DFT results

When K₃CeSn₂Se₆ (C2/m) is calculated with r²SCAN+rVV10, the electrons per atom (filled shells, K 3p) is 6.0, the band centre from the Fermi level (filled shells, K 3p) is -14.02 eV, the electrons per atom (filled shells, Ce 5d) is 2.1, the electrons per atom (filled shells, Ce 4f) is 1.0, the band centre from the Fermi level (filled shells, Ce 4f) is -1.12 eV and the electrons per atom (filled shells, Sn 5s) is 1.7. We ran r²SCAN+U on Ag₃Co₂Cl₈ (C2/m) and found that its site moments (Co) is 2.56 μB. When Au₆Zn₅Ga (Cmmm) is calculated with r2SCAN meta-GGA, the interband ε2 (0.5 eV) is 68, the interband ε2 (0.75 eV) is 27, the interband ε2 (1 eV) is 15, the interband ε2 (1.25 eV) is 12, the interband ε2 (1.5 eV) is 15 and the interband ε2 (2 eV) is 16. When CaZn₁₂ (I4/mmm) is calculated with r2SCAN meta-GGA, the electrons per atom (filled shells, Zn 3d) is 10 and the band centre from the Fermi level (filled shells, Zn 3d) is -7.75 eV. When MgNi2Zn (I4/mmm) is calculated with r2SCAN meta-GGA, the states at the Fermi level is 0.27 per eV per atom. We ran r2SCAN meta-GGA on Au₃InGa₇ (R3̄c) and found that its electrons per atom (filled shells, Ga 4s) is 1.2, its band centre from the Fermi level (filled shells, Ga 4s) is -5.89 eV, its electrons per atom (filled shells, Ga 4p) is 2.0 and its band centre from the Fermi level (filled shells, Ga 4p) is -4.01 eV. We ran r2SCAN meta-GGA on CaMgNi3B (P6/mmm) and found that its electrons per atom (filled shells, Ni 3d) is 8.9, its band centre from the Fermi level (filled shells, Ni 3d) is -2.07 eV, its electrons per atom (filled shells, B 2p) is 2.9 and its band centre from the Fermi level (filled shells, B 2p) is -4.27 eV. We ran r²SCAN+rVV10 on AgBiSnS₃ (P2₁/m) and found that its calculated least direct gap is 1.22 eV and its calculated band gap with spin-orbit coupling is 0.93 eV. We ran r²SCAN+rVV10 on C8H18BrNO2SZn (P-1) and found that its mean Bader basin volume (Br) is 41.4 Å³. When Bi₃Cu₂Sb₃O₁₄ (R3̄m) is calculated with HSE06 hybrid DFT, the calculated least direct gap is 2.05 eV. When C₁₃H₁₄BrNO₃S (P1̄) is calculated with r²SCAN+rVV10, the field gradient Vzz (N) is 2.78 ×10²¹ V/m², the field gradient's asymmetry (N) is 0.27, the quadrupole coupling size (N) is 1.37 MHz, the highest NQR line (N) is 1.12 MHz, the field gradient Vzz (S) is -1.11 ×10²¹ V/m² and the field gradient's asymmetry (S) is 0.57. When V₁₂RuGe₃ (Pmmm) is calculated with r2SCAN meta-GGA, the electrons per atom (filled shells, V 3d) is 4.0, the band centre from the Fermi level (filled shells, V 3d) is -1.65 eV, the electrons per atom (filled shells, Ru 4d) is 7.3, the band centre from the Fermi level (filled shells, Ru 4d) is -3.25 eV, the electrons per atom (filled shells, Ge 4s) is 1.3 and the band centre from the Fermi level (filled shells, Ge 4s) is -9.75 eV. We ran r2SCAN meta-GGA on RbTlBe₂F₆ (Imma) and found that its distance to the next valence band is 0.54 eV. When TiNiIrGa (I-4m2) is calculated with r2SCAN meta-GGA, the shear modulus is 82.9 GPa, the Young's modulus is 220 GPa, the Poisson ratio is 0.33, the density is 11.4 g/cm³, the hydrostatic bulk modulus is 216 GPa and the universal anisotropy index is 1.3. When Rh₃Al (P6₃/mmc) is calculated with r2SCAN meta-GGA, the absorption of a small sphere in water (400 to 700 nm) is 12 μm²/μm³ and the absorption of a small sphere in water (700 to 1350 nm) is 2.8 μm²/μm³. When Ag₃(NO₃)₂(SCN) (P1̄) is calculated with r2SCAN meta-GGA, the electron mass (at 8° from the normal to the ab plane) is 0.89 m_e, the electron mass (at 10° from b) is 1.1 m_e and the electron mass (at 9° from the normal to the bc plane) is 3.9 m_e. We ran r²SCAN+rVV10 on C₂₈H₂₈Br₂Cd₂N₄O₁₀ (P1̄) and found that its volume is 10.7 Å³/atom. We ran r2SCAN meta-GGA on Rh₄Zn₃Ge (I4/mmm) and found that its mean Bader basin volume (Rh) is 15.9 Å³, its mean Bader basin volume (Zn) is 10.3 Å³ and its mean Bader basin volume (Ge) is 12.0 Å³. We ran r2SCAN meta-GGA on Ti2VFe (P4/mmm) and found that its mean Bader charge (Ti) is 1.06 e, its mean Bader charge (V) is -0.55 e and its mean Bader charge (Fe) is -1.58 e. We ran r²SCAN+rVV10 on K₂LaPrS₄ (P2/m) and found that its volume is 28.3 Å³/atom. We ran r2SCAN meta-GGA on La₂Pd₃Zn₄Sn (P4̄m2) and found that its states at the Fermi level per eV per atom of its element (La 5d) is 1.06, its states at the Fermi level per eV per atom of its element (La 4f) is 0.11, its states at the Fermi level per eV per atom of its element (Pd 4d) is 0.17, its states at the Fermi level per eV per atom of its element (Zn 3d) is 0.009, its states at the Fermi level per eV per atom of its element (Sn 5s) is 0.046 and its states at the Fermi level per eV per atom of its element (Sn 5p) is 0.47. When praseodymium oxytelluride (Pr₂O₂Te) (I4/mmm) is calculated with GW (G0W0@r²SCAN) (remark: 4f levels left out), the calculated least direct gap is 3.67 eV, the quasiparticle weight at valence top is 0.79, the quasiparticle weight at conduction bottom is 0.80, the calculated band gap with spin-orbit coupling is 2.95 eV and the calculated least direct gap with spin-orbit coupling is 3.40 eV. As measured, it has an optical gap of 2.6 eV (roughly, at an unstated temperature, from a diffuse-reflectance Tauc plot, on a powder). We ran r2SCAN meta-GGA on Ti₃BO (Cmcm) and found that its quadrupole coupling size (O) is 1.06 MHz and its highest NQR line (O) is 0.281 MHz. When NbV₃Mo₄ (P4/mmm) is calculated with r2SCAN meta-GGA, the mean Bader basin volume (Nb) is 14.4 Å³, the mean Bader basin volume (V) is 11.0 Å³ and the mean Bader basin volume (Mo) is 18.0 Å³.